Calculated properties

MEAM (force field) run on NiPt (P-6m2), +3.6% uniaxial strain along [0001] finished: volume per atom = 13.5 A^3/atom
GGA-PBE run on Ga5AlN5As (Cm) finished: volume per atom = 13.3 A^3/atom
MACE-MPA-0+D3(BJ) (machine-learned potential) run on Cu2WS2Se2 (Fmm2), at 6 GPa finished: volume per atom = 19.1 A^3/atom
GGA-PBE run on SrZrGe2Si2 (Imm2) finished: volume per atom = 21.6 A^3/atom
GGA-PBE run on TiAu2 (I4/mmm), +1.6% biaxial strain in the (001) plane finished: volume per atom = 17.6 A^3/atom; vs experimental value: unstrained TiAu2 (I4/mmm): volume = 16.74 Å³/atom (diffraction)
DFT-LDA run on KLuS2 (potassium lutetium sulfide) (R-3m), +3% biaxial strain in the (10-10) plane finished: volume per atom = 23.9 A^3/atom; vs experimental value: unstrained KLuS2 (R-3m): volume = 24.61 Å³/atom (301 K, diffraction)
MEAM (force field) run on SiC (silicon carbide) (P3m1) finished: volume per atom = 10.4 A^3/atom; vs experimental value: SiC (R3m): volume = 10.34 Å³/atom (diffraction)
GGA-PBEsol run on tetragonal rutile tin dioxide, +0.75% uniaxial strain along [100] finished: volume per atom = 12.1 A^3/atom; vs experimental value: unstrained SnO2 (P42/mnm): volume = 11.92 Å³/atom (diffraction)
PET-OMAD-S+D3(BJ) (machine-learned potential) run on ordered Hg0.5Zn0.5Te (C2/m) finished: volume per atom = 27.7 A^3/atom
PET-OMat-S (machine-learned potential) run on Y2InN3 (P-3m1), at 10 GPa finished: volume per atom = 13.3 A^3/atom
rVV10 run on ordered W0.5Mo0.5Te2 (Pm) finished: volume per atom = 26.9 A^3/atom
GGA-PBEsol run on Fe3Ge2 (P-6m2) finished: volume per atom = 13.0 A^3/atom
DFT-LDA run on CsSnI2Br (P4/mmm) finished: volume per atom = 41.6 A^3/atom
GGA-PBEsol run on W4FeNiB4 (C2/m) finished: volume per atom = 10.1 A^3/atom
PET-OMAD-S+D3(BJ) (machine-learned potential) run on B6P (boron subphosphide) (R-3m), +0.5% uniaxial strain along [0001] finished: volume per atom = 8.5 A^3/atom
GGA-PBE run on Hf2Ta5N7 (C2/m) finished: volume per atom = 11.1 A^3/atom
r²SCAN run on VZrTi2Si8 (Amm2) finished: volume per atom = 14.5 A^3/atom
PET-OMAD-S (machine-learned potential) run on TaVN (P4/nmm) finished: volume per atom = 11.3 A^3/atom
MACE-MPA-0+D3(BJ) (machine-learned potential) run on Sc2O3 (P-3m1) finished: volume per atom = 11.0 A^3/atom; vs experimental value: Sc2O3 (Ia-3): volume = 11.80 Å³/atom (diffraction)
r2SCAN+D3(BJ) run on BiSbTe3 (P3m1) finished: volume per atom = 33.8 A^3/atom
GGA-PBE run on cubic strontium stannate, at 7.5 GPa finished: volume per atom = 13.3 A^3/atom; vs experimental value: SrSnO3 (Pnma) at ambient pressure: volume = 13.13 Å³/atom (diffraction)
MACE-MPA-0 (machine-learned potential) run on V8CN (P4/mmm), at 6 GPa finished: volume per atom = 12.1 A^3/atom
GGA-PBE run on ordered CoSi0.5Ge0.5 (Pmc2_1), -1.6% uniaxial strain along [100] finished: volume per atom = 12.4 A^3/atom
MS2 run on MgGeN2 (magnesium germanium nitride) (P3m1), -2.25% biaxial strain in the (0001) plane finished: volume per atom = 11.6 A^3/atom
GGA-PBE run on Na2BaMgPNO8 (P3) finished: volume per atom = 12.2 A^3/atom
GGA-PBE run on Ba2Ca3Fe3Al6 (R3m) finished: volume per atom = 23.2 A^3/atom
DFT-LDA run on GaAlS3 (Cm) finished: volume per atom = 18.5 A^3/atom
GGA-PBEsol run on ordered Sc0.75In0.25N (R-3m), at 20 GPa finished: volume per atom = 10.6 A^3/atom
GFN1-xTB (tight binding) run on In6P4SbAs (Cm) finished: volume per atom = 27.8 A^3/atom
GGA-PBEsol run on PdCu4Al4Sn (Cm), +1% biaxial strain in the (001) plane finished: volume per atom = 15.0 A^3/atom
PET-OMAD-S+D3(BJ) (machine-learned potential) run on monoclinic InSe (C2/m) finished: volume per atom = 23.8 A^3/atom
GGA-PBEsol run on CuGaW2O8 (P2), +1.5% biaxial strain in the (100) plane finished: volume per atom = 10.8 A^3/atom